Simulation summary

trigonal ZrHgCO [P3m1]
functional: MACE-MPA-0 (machine-learned potential)
elastic constant C11: 122.7 GPa
elastic constant C12: 84.16 GPa
elastic constant C13: 83.68 GPa
elastic constant C33: 126.1 GPa
elastic constant C44: -73.07 GPa

GeSi3 [R3m]
functional: PBEsol
mean electron effective mass: 0.27 m_e

B2 AuY [Pm-3m]
functional: PBEsol
volume: 22 Å³/atom
measured: volume 22.54 Å³/atom (diffraction)

hexagonal Cu₃O₂Se [P-6m2]
functional: PBEsol
volume: 13 Å³/atom

GaAlO3 [Cm]
functional: HSE06@PBE
computed smallest direct gap: 5.188 eV
measured: GaAlO3 (alloy, R-3c): band gap 6.45 eV (film, XPS energy-loss onset)

rhombohedral Sn₃Si₅ [R3m], +2% biaxial strain in the (0001) plane
functional: GFN1-xTB (tight binding)
volume: 26 Å³/atom

trigonal Hg₂SSe [P3m1]
functional: revPBE+D3(BJ)
volume: 27 Å³/atom

sinoite (Si₂N₂O), +3% biaxial strain in the (001) plane, other dimensions held
functional: PBEsol
lowest optical phonon at the zone centre (negative if imaginary): 184.9 cm⁻¹

trigonal Al₄ScInN₆ [P3m1]
functional: LDA
remark: doubtful: it includes the strain energy of another functional's geometry
formation energy: -1.5 eV/atom

wurtzite InSb, started as Cmc21
functional: vdW-DF-C09
remark: doubtful
elastic constant C44: 14.60 GPa
Poisson's ratio (Hill average): 0.322
Vickers hardness (empirical estimate): 2.558 GPa
longitudinal speed of sound in a polycrystal: 3.405 km/s
transverse speed of sound in a polycrystal: 1.745 km/s
elastic Debye temperature: 177.4 K
measured: InSb (F-43m): longitudinal speed of sound 3.66 km/s (298 K), transverse speed of sound 1.91 km/s (293 K); InSb (sphalerite, F-43m): Poisson's ratio 0.27, Vickers hardness 2.2 GPa (50 g load); InSb (zincblende, F-43m): Debye temperature 200 K (from elastic constants)

rhombohedral ReMo [R-3m]
functional: r2SCAN
computed band gap: 0.0 eV
measured: ReMo (phase not stated): band gap 0 eV (a metal, no gap)

orthorhombic Al₂In₃As₂Sb₃ [Imm2]
functional: PBE
formation energy: -0.2 eV/atom

tetragonal MoWO₆ [P4cc], +2% biaxial strain in the (110) plane, other dimensions held
functional: PBEsol
remark: doubtful
hole mass (harmonic mean over directions): 3.154 m_e

rhombohedral AlInO₃ [R3], -0.5% biaxial strain in the (0001) plane
functional: PBEsol
lattice constant a: 5.067 Å
lattice constant c: 15.03 Å
density: 5.659 g/cm³
mean distance to the nearest neighbour: 1.945 Å
shortest distance from Al to its first shell of neighbours: 1.877 Å
longest distance from Al to its first shell of neighbours: 1.998 Å

CoAl2O4 [Fd-3m]
functional: r2SCAN
remark: not the ground state
largest spin moment on one atom: 2.551 μB
measured: ordered moment 2.4 μB (spinel, powder, for Co, 1.6 K, zero-field 59Co NMR with measured hyperfine coupling)

tetragonal AlTc₂ [I4/mmm], -2.25% uniaxial strain along [001]
functional: PET-OMAD-S (machine-learned potential)
energy relative to the unstrained cell: 2.542 meV/atom
uniaxial stress, positive in tension: -2.726 GPa

trigonal GaScYN₃ [P3m1]
functional: PET-OMat-S (machine-learned potential)
remark: without LO-TO splitting
highest zone-center phonon frequency: 599 cm-1

hexagonal Sn₃Ge₃N₈ [P-6]
functional: SevenNet-l3i5 (machine-learned potential)
lowest optical phonon at the zone centre (negative if imaginary): -40.51 cm⁻¹

MgCdAl4O8 [F-43m], -3% biaxial strain in the (001) plane
functional: SevenNet-0 (machine-learned potential)
volume: 10 Å³/atom

monoclinic WTa₅N₆ [Cm]
functional: PBEsol
formation energy: -1.1 eV/atom

cubic BaZrO3 [Pm-3m], +2.4% biaxial strain in the (110) plane
functional: GW (G0W0 from PBE)
computed smallest direct gap: 4.504 eV
measured: unstrained BaZrO3 (cubic perovskite, Pm-3m): smallest direct gap 5.3 eV (Gamma-Gamma)

hexagonal Co₉EuMg₂ [P6₃/mmc]
functional: PBE+U
formation energy: 0.0 eV/atom

trigonal HgCdSe₂ [P3m1]
functional: PBEsol
volume: 29 Å³/atom

tetragonal Zn₂SSe [P-4m2]
functional: PET-MAD-S 1.6 (machine-learned potential)
formation energy: -0.9 eV/atom